We ran PBE+D3(BJ) on the (111) surface of C (Fd-3m) (16.5 Å film, hydrogen-capped) and found that its theoretical minimum direct band gap is 2.604 eV. In the lab, bulk C (diamond, Fd-3m) shows a smallest direct gap of 7.3 eV (298 K).
We ran PBE on a slab cut parallel to the (11-20) plane of Y<sub>2</sub>CSe (roughly 7 angstroms thick, using the ordered phase's crystallographic axes) and found that its theoretical minimum direct band gap is 0.919 eV.
When monoclinic Ge<sub>2</sub>BiSbTe<sub>5</sub> (No. 8) is calculated with PBEsol (remark: doubtful: the gap is so narrow that the bands may be crossed or inverted), the theoretical minimum direct band gap is 0.151 eV.
We ran PBE on HfZrN2Cl2 (R3m) and found that its theoretical minimum direct band gap is 2.333 eV.
We ran HSE06+D3(BJ) on MgZnO2 (P3m1) and found that its theoretical minimum direct band gap is 3.393 eV. Experiment gives MgZnO2 (alloy, P63mc) a band gap of 4.5 eV (film).
We ran PBE on the (1 0 0) tetragonal BVS<sub>4</sub> surface (No. 82) (t<sub>film</sub> = 10.1 Å) (remark: doubtful: the gap is so narrow that the bands may be crossed or inverted) and found that its theoretical minimum direct band gap is 0.137 eV.
We ran HSE06@PBE on the (10-10) trigonal HgSe surface (No. 154) (t<sub>film</sub> = 12.4 Å) and found that its theoretical minimum direct band gap is 2.132 eV. Measurements on bulk HgSe (F-43m) find a band gap of 0.0 eV (zero-gap material).
When a 2D form of tetragonal ZnCd<sub>3</sub>Se<sub>4</sub> (No. 121) (thickness of 5 layers) is calculated with rVV10, the theoretical minimum direct band gap is 0.779 eV.
When a 2D form of rhombohedral Ga<sub>2</sub>SeS (No. 160) (number of layers: 1) is calculated with HSE06@PBE, the theoretical minimum direct band gap is 3.233 eV.
When beta-PtI<sub>2</sub> (No. 14) is calculated with HSE06, the theoretical minimum direct band gap is 1.890 eV.
When the (11-20) rhombohedral InGaPAs surface (No. 160) (t<sub>film</sub> = 4.1 Å) is calculated with LDA, the theoretical minimum direct band gap is 1.889 eV.
When the (10-10) hexagonal ZrSiC<sub>2</sub> surface (No. 186) (t<sub>film</sub> = 11.4 Å) is calculated with PBEsol (remark: doubtful: the gap is so narrow that the bands may be crossed or inverted), the theoretical minimum direct band gap is 0.345 eV.
When the (0 0 1) tetragonal NaMgAs surface (No. 129) (t<sub>film</sub> = 14.2 Å) is calculated with HSE06@PBE, the theoretical minimum direct band gap is 1.697 eV.
We ran PBEsol+D3 on a 2D form of rhombohedral BiSbSe<sub>3</sub> (No. 160) (thickness of 2 layers) and found that its theoretical minimum direct band gap is 0.416 eV.
When a 2D form of rhombohedral Tl<sub>2</sub>O (No. 166) (thickness of 2 layers) is calculated with HSE06, the theoretical minimum direct band gap is 1.271 eV.
When hexagonal GaTe (P63/mmc) is calculated with HSE06@PBE, the theoretical minimum direct band gap is 1.122 eV. Experiment gives GaTe (P63/mmc) a smallest direct gap of 1.45 eV (film, optical transmission).
We ran PBE on the (11-20) hexagonal Li<sub>3</sub>Sb surface (No. 194) (t<sub>film</sub> = 4.6 Å) and found that its theoretical minimum direct band gap is 0.870 eV. In experiments on Li3Sb (Fm-3m), the smallest direct gap is 3.1 eV (film, optical).
We ran GLLB-SC on the (110) surface of chalcopyrite ZnSnP2 (I-42d) (7.9 Å film) and found that its theoretical minimum direct band gap is 1.857 eV. Measurements on bulk ZnSnP2 (chalcopyrite, I-42d) find a band gap of 1.45 eV.
When rhombohedral CdCl<sub>2</sub> (No. 166) is calculated with PBEsol+D3(BJ), the theoretical minimum direct band gap is 3.628 eV. As measured, it has a band gap of 6.4 eV (single crystal, near-normal-incidence reflectance).
When a 2D form of trigonal WSSe (No. 164) (number of layers: 1) is calculated with HSE06@PBE, the theoretical minimum direct band gap is 2.354 eV. In the lab, WSSe (alloy, P63/mmc) shows an optical gap of 1.77 eV (1 layer, micro-photoluminescence peak).
When trigonal Zn<sub>2</sub>SSe (No. 156) is calculated with HSE06@PBE, the theoretical minimum direct band gap is 2.391 eV.
When monoclinic Cd<sub>4</sub>S<sub>2</sub>SeTe (No. 8) is calculated with HSE06@PBE, the theoretical minimum direct band gap is 1.179 eV.
We ran HSE06@PBE on the (100) surface of monoclinic InGaO3 (C2/m) (6.4 Å film) (remark: doubtful: differences from other cells or methods may come from unequal k-meshes, smearings or other settings) and found that its theoretical minimum direct band gap is 3.558 eV. In experiments on bulk InGaO3 (β-Ga2O3 type, C2/m), the band gap is 3.3 eV (approximate).
When the (11-20) rhombohedral CuNbO<sub>3</sub> surface (No. 167) (t<sub>film</sub> = 7.7 Å) is calculated with AM05, the theoretical minimum direct band gap is 1.005 eV. In experiments on bulk CuNbO3 (C2/m), the smallest direct gap is 2.09 eV (powder, diffuse reflectance).